crystal; space group; measured; method; remark; volume [Å³ per atom]
Y5Bi4Se; #87; -; PET-OMAD-S (machine-learned potential); -; 28.9
IrGa2; #189; IrGa2 (Cmcm): volume 15.32 Å³/atom (diffraction); DFT-r2SCAN; -; 14.8
ordered CaZn0.5Cd0.5As0.75P0.25; #6; -; DFT-PBEsol; -; 23.3
Ba2Pd2LiAgZn2; Pm; -; DFT-HSE06; -; 25.3
Sb6S2Se2Te5; #12; -; rVV10; -; 31.3
SrGaN; #129; -; DFT-r2SCAN; -; 18.8
ordered NaIn0.5Ga0.5S2; #82; -; SevenNet-0 (machine-learned potential); doubtful: it relaxed to a cell whose proportions differ from the given one's by over 8%; 25.5
La2Y3Bi4Sb; #44; -; DFT-r2SCAN; -; 33.4
Fe3PtNi3; #107; -; PET-OMat-S (machine-learned potential); doubtful: it relaxed to a cell whose proportions differ from the given one's by over 8%; 12.0
HfIrSb; #111; -; DFT-PBEsol; -; 21.1
ordered CsPbI1.5Br1.5; #26; -; DFT-r2SCAN; -; 42.9
NaGeP; #186; -; DFT-PBEsol; -; 21.4
ordered Al0.625In0.25Ga0.125Sb0.5As0.5; #1; -; SevenNet-l3i5+D3(BJ) (machine-learned potential); -; 27.5
ordered Sc3Pt2Al0.5Ga0.5; #12; -; DFT-PBEsol; -; 18.4
ordered Ba2.5Sr0.5TaN3; #38; -; DFT-HSE06; -; 22.7
Ba2MnB2O6; C2/m; -; DFT-PBEsol; not the ground state; 12.7
MgLu2TiO6; #14; -; SevenNet-l3i5 (machine-learned potential); -; 11.1
MgYGe; I4/mmm; -; AM05; -; 21.9
AgCrO3F; #12; -; r2SCAN+D3(BJ); -; 13.9
Ba2Cu3AuP8; #5; -; DFT-r2SCAN; -; 21.6
SnPtS3Se; #8; -; r2SCAN+D3(BJ); -; 21.9
NiAlP; #216; -; MACE-MPA-0 (machine-learned potential); -; 13.8
ordered CdSn0.5Ge0.5As2; #121; -; DFT-r2SCAN; -; 26.8
ordered Ba1.5Sr0.25Ca1.25Mg; #12; -; DFT-PBEsol; -; 42.7